According to MACE-MPA-0 (machine-learned potential), silver nickel arsenide (Ag2Ni3As) (R-3m) has a compression modulus of 120 GPa.
According to HSE06, intermetallic YScSn2 (Amm2) has a compression modulus of 73 GPa.
At the PET-MAD-S 1.6 (machine-learned potential) level, hafnium titanium silicide (HfTiSi) (I4/mmm) shows a compression modulus of 121 GPa.
According to MACE-MPA-0 (machine-learned potential), ordered LaZnGe0.5Sn0.5 (P-6m2) has a compression modulus of 59 GPa.
At the MACE-MPA-0 (machine-learned potential) level, BaFeAsO6 (P312) (remark: not the ground state) shows a compression modulus of 75 GPa.
According to PBEsol, intermetallic BaSr2Pd6Sn3 (C2/m) has a compression modulus of 61 GPa.
According to PET-OMAD-S (machine-learned potential), In2SbBi (P-4m2) has a compression modulus of 36 GPa.
At the PBEsol level, Ca2MgNAs (P4/mmm) shows a compression modulus of 72 GPa.
According to Stillinger-Weber (force field), ordered ZnS0.8Te0.2 (I-4) has a compression modulus of 78 GPa.
According to PET-OMat-S (machine-learned potential), Y2Sc2Sn2N (I4/mmm) has a compression modulus of 77 GPa.
According to PET-OMat-S (machine-learned potential), CuAu-type InCuS2 has a compression modulus of 65 GPa. In experiments on InCuS2 (I-42d), the bulk modulus is 75 GPa.
At the r2SCAN level, cotunnite (PbCl2) (under 4 GPa) shows a compression modulus of 54 GPa. Experiment gives PbCl2 (Pnma) a bulk modulus of 34 GPa (powder, high-pressure XRD equation of state).